cubic GaMo₄S₈ | r2SCAN meta-GGA | a-axis lattice constant 9.794 Å [expt.: a = 9.74 Å (diffraction)]
Cu₆Sn₅ (#15) | MS2 | a-axis lattice constant 10.995 Å | lattice constant b 7.294 Å | lattice constant c 9.801 Å | beta 98.32 degrees [expt.: a = 11.022, b = 7.282, c = 9.827 Å (on the paper's own axes)]
WCl₄ (#12) | BEEF-vdW | a-axis lattice constant 12.527 Å | lattice constant b 6.548 Å | lattice constant c 8.380 Å | beta 130.39 degrees [expt.: a = 11.782, b = 6.475, c = 8.062 Å (single crystal, single-crystal X-ray diffraction, on the paper's own axes)]
Tl₄Nb₂S₁₁ (#2) | revTPSS | a-axis lattice constant 7.939 Å | lattice constant b 9.017 Å | lattice constant c 13.135 Å | interaxial angle alpha 72.96 degrees | beta 88.96 degrees | γ 85.00 degrees
rock-salt CaO (Fm-3m) | RPBE | a-axis lattice constant 4.889 Å [expt.: a = 4.811 Å (cubic)]
Tl₆SI₄ (#128) | revTPSS | a-axis lattice constant 9.232 Å | lattice constant c 9.741 Å [expt.: a = 9.176, c = 9.588 Å (293 K, diffraction)]
HoIr (#221) | r²SCAN+D4 | a-axis lattice constant 3.375 Å [expt.: a = 3.383 Å (diffraction)]
Ag8SiS6 (Pna21) | PBE+D3 (remark: it relaxed far from the starting structure) | a-axis lattice constant 14.919 Å | lattice constant b 7.327 Å | lattice constant c 10.467 Å [expt.: a = 15.058, b = 7.436, c = 10.541 Å (298 K, powder XRD, on the paper's own axes)]
H₃PO₄ (#14) | revTPSS (remark: it relaxed far from the starting structure) | a-axis lattice constant 6.051 Å | lattice constant b 4.847 Å | lattice constant c 13.342 Å | beta 97.07 degrees
KF (#225) | RPBE | a-axis lattice constant 5.583 Å [expt.: a = 5.34 Å (298 K)]
AlBr₃ (#14) | r2SCAN meta-GGA | a-axis lattice constant 7.591 Å | lattice constant b 7.216 Å | lattice constant c 10.450 Å | beta 97.00 degrees
rutile-type OsO₂ | SCAN | a-axis lattice constant 4.468 Å | lattice constant c 3.186 Å [expt.: a = 4.51, c = 3.19 Å (tetragonal)]
LaNi (#63) | revPBE+D3 | a-axis lattice constant 3.765 Å | lattice constant b 10.547 Å | lattice constant c 4.335 Å [expt.: a = 3.907, b = 10.81, c = 4.396 Å (on the paper's own axes)]
rock-salt HfC (Fm-3m) | vdW-DF-cx | a-axis lattice constant 4.621 Å [expt.: a = 4.64 Å (powder, X-ray diffraction)]
SrAuSi₃ (#107) | SCAN | a-axis lattice constant 4.389 Å | lattice constant c 9.811 Å [expt.: a = 4.409, c = 9.947 Å]
CsCl-type LuIr | r²SCAN+rVV10 | a-axis lattice constant 3.321 Å [expt.: a = 3.33 Å (diffraction)]